DFT results

| formula | symmetry | system | lab value | functional | remark | result |
|---|---|---|---|---|---|---|
| L12 Ir3Zr | - | +1% biaxial strain parallel to (001) | - | DFT (r2SCAN) | - | density of states within about 0.2 eV of the Fermi level 0.646 states/eV per atom; mean Fermi velocity 5.277 10⁵ m/s; energy relative to the unstrained cell 4.252 meV/atom; mean in-plane stress, positive in tension 4.267 GPa |
| rhombohedral FeNi | R-3m, No. 166 | - | FeNi (alloy, Fm-3m): ordered moment 2.6 μB (for Fe, neutron diffuse scattering) | DFT (r2SCAN) | - | density of states within about 0.2 eV of the Fermi level 0.912 states/eV per atom; mean Fermi velocity 3.654 10⁵ m/s; spin polarisation near the Fermi level -69.98 %; largest spin moment on one atom 2.837 μB |
| Pt2Ni2SiGe3 | Pm | -1.5% biaxial strain in the (010) plane | - | DFT (PBEsol) | - | density of states within about 0.2 eV of the Fermi level 0.297 states/eV per atom; energy relative to the unstrained cell 3.441 meV/atom; mean in-plane stress, positive in tension -2.546 GPa |
| trigonal ReWS2Te2 | P3m1, No. 156 | - | - | PBE+D3(BJ) | - | density of states within about 0.2 eV of the Fermi level 0.438 states/eV per atom |
| monoclinic NiHfGeSi | Pm, No. 6 | +2.4% equibiaxial strain in (001), other strain components zero | - | DFT (PBE) | - | density of states within about 0.2 eV of the Fermi level 0.548 states/eV per atom; mean in-plane stress, positive in tension 5.475 GPa |
| rock-salt SiC | Fm-3m | +3.6% uniaxial strain along [111], other dimensions held | - | DFT (PBEsol) | - | density of states within about 0.2 eV of the Fermi level 0.161 states/eV per atom; mean Fermi velocity 5.971 10⁵ m/s; energy relative to the unstrained cell 22.24 meV/atom; uniaxial stress, positive in tension 22.63 GPa |
| rhombohedral Cu2NiCo2 | R3m, No. 160 | -1.5% biaxial strain parallel to (0001) | - | LAK | - | density of states within about 0.2 eV of the Fermi level 0.600 states/eV per atom; spin polarisation near the Fermi level -56.43 %; largest spin moment on one atom 1.904 μB |
| rhombohedral NiCo3Ge4 | R3, No. 146 | - | - | DFT (r2SCAN) | doubtful: the k-mesh, or the interpolation on it, may be too coarse | density of states within about 0.2 eV of the Fermi level 0.416 states/eV per atom |
| rhombohedral RuBiO3 | R3m, No. 160 | - | - | DFT (r2SCAN) | - | density of states within about 0.2 eV of the Fermi level 0.310 states/eV per atom; spin polarisation near the Fermi level -93.24 %; largest spin moment on one atom 0.798 μB |
| cubic Sc | Im-3m, No. 229 | - | - | DFT (PBEsol) | - | density of states within about 0.2 eV of the Fermi level 2.513 states/eV per atom; mean Fermi velocity 2.327 10⁵ m/s; elastic constant C11 53.67 GPa; elastic constant C12 57.01 GPa; elastic constant C44 32.87 GPa |
| monoclinic Al6WTi | C2/m, No. 12 | - | - | WC | - | density of states within about 0.2 eV of the Fermi level 0.241 states/eV per atom |
| ZrMoSi | P-62m | - | - | TPSS | - | density of states within about 0.2 eV of the Fermi level 1.061 states/eV per atom |